Simulation summary

According to rev-vdW-DF2, PbO in Pnma (at 3 GPa) (remark: doubtful) has a lowest zone-center optical phonon frequency (negative if imaginary) of 16.99 cm^-1. In the lab, HfSe2 (1T, P-3m1) at ambient pressure shows a smallest direct gap of 2.02 eV (reflectivity). At the r²SCAN0 level, 1T-hafnium diselenide (at p = 1 GPa) shows a computed direct band gap of 3.031 eV. At the DFT-r2SCAN level, CuScBaTe₃ in P2₁/m, No. 11 shows a mass density of 5.636 g/cm3, a ⟨dNN⟩ of 2.884 Å, a lattice constant a of 9.140 Å, a lattice constant b of 4.327 Å, a cell length c of 9.762 Å and a conventional unit cell angle β of 106.3 °. At the DFT-r2SCAN level, Ba2SrCaS4 in Cmmm shows an average volume per atom of 29.6 Å^3/atom. At the DFT-HSE06 level, Ti3Ru4Cu in Pmmm shows a computed Eg of 0.00 eV. At the r²SCAN+D3(BJ)-ATM level, Rb4AgH5 in R-3m shows a lowest zone-center optical phonon frequency (negative if imaginary) of -427.4 cm^-1, a mean electronic dielectric constant ε∞ of 3.948 and a long-wavelength refractive index n∞ averaged over polarisation directions of 1.987. According to PET-OMAD-S (machine-learned potential), Mg₅AsP₇ in Cm, No. 8 has an average volume per atom of 18.4 Å^3/atom. At the DFT-HSE06 level, Zn₄MgSe₃Te₂ in R3m, No. 160 (ε_biax = -2% in the (0001) plane) shows an average volume per atom of 25.5 Å^3/atom. At the rev-vdW-DF2 level, Li2TiCl6 in R-3 shows a C33 of 29.10 GPa, a C44 of 6.90 GPa and a Poisson's ratio (Hill) of 0.245. At the DFT-PBEsol level, InCd₂Ca in Fm-3m, No. 225 shows a Poisson's ratio (Hill) of 0.368. At the LDA+U level, FePbF6 in Fm-3m shows a magnetic moment per atom of 0.53 μB per atom. According to MACE-MPA-0+D3(BJ) (machine-learned potential), HfMgN₂ in I-42d, No. 122 has an E_f of -1.43 eV atom⁻¹.